Computed values

Task: estimate the r²SCAN result for a (001) slab of PrRuGe (praseodymium ruthenium germanide) in P4/nmm, No. 129.
Answer: work function 2.37 eV

Task: estimate the r2SCAN+rVV10 result for lithium boron nitride (Li3BN2) in P42/mnm, No. 136.
Answer: E_form -0.98 eV/atom
Experiment gives Li3BN2 (P42/mnm) a formation enthalpy of -534.5 kJ/mol (high-temperature oxide melt drop solution calorimetry).

Task: estimate the HSE (32% exact exchange) with Kumagai-Oba charge correction result for Si in Al36Ga10B2N48 at −1% strain.
Answer: depth of the (+/−) level 0.166 eV and optical ionisation energy 2.01 eV

Q: What does our DFT code (PBEsol) give for Al2O3: the α-Al2O3(0001) surface with 1 F, 1 O and 1 H added, structure ccbefe?
A: The E − E_start is -0.76 eV.

Task: estimate the r2SCAN+D4 result for NbMoO4Cl3 in P1, No. 1.
Answer: net magnetization 0.00 μ_B/atom

Q: What does r2SCAN+D4 give for a (11-26) slab of GeNF in R-3m, No. 166?
A: The surface energy γ is 0.13 J/m2.

Q: What does r²SCAN give for Pb2BiF7 (lead bismuth fluoride) in Imm2, No. 44?
A: The E_form is -2.54 eV/atom.

Task: estimate the PySCF (B3LYP, small basis) result for GeMe3(OMe), 200 °C.
Answer: transition-state (TS) energy for the reaction on oxide 0.80 eV, energy of reaction on the oxide -0.23 eV, log₁₀(selectivity for oxide) 7.66 and log10 fractional coverage, slower-reacting surface -7.18

Task: estimate the r²SCAN result for YCu2 in Imma.
Answer: mean atomic volume 17.6 A^3/atom
Experimentally, it has a volume of 18.07 Å³/atom (diffraction).

Q: What does r²SCAN give for a (001) slab of Hf-Zr compound HfZr2 in C2/m, No. 12?
A: The surface energy γ is 1.78 J/m2.

Q: What does r²SCAN give for LaIr2Si2 in I4/mmm?
A: The density is 10.90 g/cm^3, the ΔE vs. competing phases is -89 meV per atom, the crystal binding energy relative to isolated atoms is 6.63 eV/atom and the density of states at the Fermi energy is 0.31 per eV per atom.

Q: What does r2SCAN+rVV10 give for TlYTe4 (thallium yttrium telluride) in P4/nbm, No. 125?
A: The computed Eg is 0.23 eV.

Task: estimate the r2SCAN+rVV10 result for PbSiO4 in I41/amd.
Answer: E_form -1.93 eV/atom

Q: What does r2SCAN, averaged at 300 K give for InSnF3 in P-3?
A: The mean hole effective mass mh* is 3.58 m0.

Q: What does GGA-PBE give for the Si–O–Si(O) dimer capped with HO (left) and OH (right) at −1% applied strain?
A: The energy cost of strain and steric crowding is 0.29 eV per dimer and the ionisation potential is 4.44 eV.

Q: What does r²SCAN give for zinc (Zn) in P-3m1, No. 164?
A: The mean atomic volume is 14.7 A^3/atom.
In the lab, Zn (P63/mmc) shows a volume of 15.21 Å³/atom (diffraction).

Q: What does r2SCAN+D4 give for the (10-11) surface of CuNF in R-3m?
A: The surface energy γ is 0.20 J/m2.

Task: estimate the r2SCAN+rVV10 result for a (110) slab of Zr-Mo-Rh compound Zr2MoRh in Fm-3m, No. 225.
Answer: surface energy γ 2.48 J/m2

Q: What does r²SCAN give for BaHfCo4Si4 (barium hafnium cobalt silicide) in P4/mmm, No. 123?
A: The E_form is -0.52 eV/atom.

Task: estimate the r²SCAN result for Ni5Al4Si6 (nickel aluminum silicide) in I-4, No. 82 (nonmagnetic calculation).
Answer: E_form -0.52 eV/atom

Task: estimate the r²SCAN result for Rb2PtH6 (rubidium platinum hydride) in P63mc, No. 186.
Answer: E_form -0.45 eV/atom

Q: What does vdW-DF-cx give for Zr2Br6Cl in C2/m, No. 12?
A: The E_form is -1.46 eV/atom.

Task: estimate the HSE result for LiAsClF5 in P1, No. 1.
Answer: computed direct band gap 5.40 eV

Q: What does GGA-PBE give for a (0001) slab of La-Y-Re-Ru compound LaYReRu3 in P-3m1, No. 164?
A: The surface energy γ is 1.47 J/m2.

Task: estimate the r²SCAN result for a (0001) slab of TlHf2ZrS6 (thallium hafnium zirconium sulfide) in P-62m, No. 189.
Answer: work function 5.14 eV

Task: estimate the GGA-PBEsol result for Si(111) terminated with 1/3 ML each of CN, F and I at −1% strain (remark: counted from the hydrogen-terminated face).
Answer: change in surface stress (Δf) -0.311 N/m

Q: What does our DFT code (PBEsol) give for MoTe2: monolayer MoTe2 with 1 N, 1 O and 1 H added, and 1 Mo removed, structure 1a2d4e?
A: The E − E_start is 0.52 eV.

Task: estimate the r²SCAN result for CaAgSi (calcium silver silicide) in Pnma, No. 62.
Answer: mean atomic volume 20.7 A^3/atom

Q: What does GGA-PBEsol give for La2CuGaSi (lanthanum copper gallium silicide) in Cmcm, No. 63?
A: The E_form is -0.59 eV/atom.

Q: What does r2SCAN+rVV10 give for rhombohedral cesium germanium chloride?
A: The density is 3.37 g/cm^3, the ΔE vs. competing phases is -16 meV per atom and the crystal binding energy relative to isolated atoms is 3.35 eV/atom.
Experiment gives CsGeCl3 (hexagonal) a density of 3.15 g/cm³ (298 K).

Q: What does r²SCAN give for Li3LaSb2 (lithium lanthanum antimonide) in P-3m1, No. 164?
A: The density is 4.80 g/cm^3, the ΔE vs. competing phases is -29 meV per atom and the crystal binding energy relative to isolated atoms is 3.33 eV/atom.

Task: estimate the r²SCAN result for Si: silicon with 1 Al and 1 F added, in charge state +1, structure 2f0418.
Answer: E − E_start 0.07 eV